Q: What does PBEsol give for L10 iron platinum in No. 123 (at 3 GPa)?
A: The magnetic moment is 1.59 μB/atom.
Measurements on FePt (P4/mmm) at ambient pressure find a net moment of 1.7 μB/atom.